Calculated properties

Calculations on the Se_Nb defect in ferroelectric LiNbO3 (site fraction 1/8) with r2SCAN+D3(BJ) (remark: doubtful: it includes the strain energy of another functional's geometry) yield an energy of substitution of 9.02 eV.
With DFT (PBEsol), we obtain for a (100)-oriented orthorhombic AgCu9 surface in Cmmm (slab thickness = 3.6 Å) (remark: doubtful: the k-mesh, or the interpolation on it, may be too coarse) a near-Fermi-level density of states (DOS, window half-width ≈ 0.2 eV) of 0.381 states/eV per atom.
With DFT (r2SCAN), we obtain for rhombohedral BaCa6 in R-3 a near-Fermi-level density of states (DOS, window half-width ≈ 0.2 eV) of 1.354 states/eV per atom.
In the lab, Ag2In2GeSe6 (Cc) shows a = 12.692, b = 7.492, c = 12.644 Å (on the paper's own axes). With DFT (r2SCAN), we obtain for Ag2In2GeSe6 in Cc a unit-cell parameter a of 12.88 Å, a b-axis length of 7.593 Å and a length of lattice vector c of 12.82 Å.
With DFT (r2SCAN), we obtain for a (11-20)-oriented trigonal PdNiIn2Bi surface in P3m1 (slab thickness = 4.5 Å) a near-Fermi-level density of states (DOS, window half-width ≈ 0.2 eV) of 0.669 states/eV per atom.
Calculations on a (11-20) film of Ba2MgAu6Al (about 10 Å thick (on the ordered crystal's own axes)) with hybrid DFT (HSE06) yield a calculated band gap of 0.00 eV.
Calculations on monoclinic ordered Sr0.5Ca0.5Ru2Ga5 in C2/m with DFT (r2SCAN) yield a cell volume per atom of 18.2 Å³/atom.
With DFT (PBEsol), we obtain for SnSi8C in Cm a bulk modulus B0 of 95 GPa.